First-principles data

1. Mg2HgCdTe4 in Pmn21, orthorhombic: r2SCAN+rVV10 volume 34.0 Å³ per atom
2. BaYO(BO3) in Pmma, orthorhombic: DFT-r2SCAN volume 14.6 Å³ per atom
3. Ni2Fe3AlO8 in Imma, orthorhombic: DFT-r2SCAN volume 10.1 Å³ per atom
4. Sc2Co2Pd2CdIn in P4mm, tetragonal: DFT-r2SCAN volume 16.3 Å³ per atom
5. Zn3O2S in Cc, monoclinic: r2SCAN+rVV10 volume 13.8 Å³ per atom
6. rubidium ferrite (RbFeO2) in Ima2, orthorhombic: r2SCAN+U volume 17.1 Å³ per atom [measured: RbFeO2 (Pbca): volume = 16.86 Å³/atom (298 K, diffraction)]
7. CoC4 in C2/m: r2SCAN+rVV10 volume 7.4 Å³ per atom
8. BaY2WTe6 in P-1, triclinic: DFT-r2SCAN volume 35.2 Å³ per atom
9. Cu3MoO6 in P-1: DFT-r2SCAN volume 11.2 Å³ per atom
10. CdFe2Te4 in Pc, monoclinic: DFT-r2SCAN volume 31.8 Å³ per atom
11. Rb2B4O7 in P-1: DFT-r2SCAN volume 12.8 Å³ per atom [measured: volume = 12.80 Å³/atom (diffraction)]
12. ScRu3Au in Pbcm, orthorhombic: DFT-r2SCAN volume 15.6 Å³ per atom
13. RhVS4 in P-1, triclinic: r2SCAN+rVV10 volume 16.8 Å³ per atom
14. cobalt diselenide (CoSe2) in Pbca, orthorhombic: DFT-r2SCAN volume 17.2 Å³ per atom [measured: CoSe2 (Pa-3): volume = 16.76 Å³/atom (diffraction)]
15. LiScZrON2 in Imm2, orthorhombic: r2SCAN+rVV10 volume 11.2 Å³ per atom
16. Sr2AlS3 in P21: DFT-r2SCAN volume 26.5 Å³ per atom
17. phosphorus pentoxide (P2O5) in Pnma, orthorhombic: r2SCAN+rVV10 volume 12.4 Å³ per atom [measured: P2O5 (R3c): volume = 14.59 Å³/atom (diffraction)]
18. HfMnZn2 in P21/m, monoclinic, no spin: DFT-r2SCAN volume 14.7 Å³ per atom
19. chromium(II) chloride (CrCl2) in I41/a, tetragonal: r2SCAN+rVV10 volume 22.6 Å³ per atom [measured: CrCl2 (Pnnm): volume = 23.00 Å³/atom (diffraction)]
20. SrMn2Ge in Cmcm, orthorhombic: DFT-r2SCAN volume 22.0 Å³ per atom
21. ScRhCu2 in P1, triclinic, no spin: DFT-r2SCAN volume 14.4 Å³ per atom
22. MoMn4C2 in C2/c: DFT-r2SCAN volume 11.2 Å³ per atom
23. Cd3TeO5 in Immm, orthorhombic: r2SCAN+rVV10 volume 14.4 Å³ per atom
24. Hf5Fe2Cu in P63/mmc, hexagonal: DFT-r2SCAN volume 18.4 Å³ per atom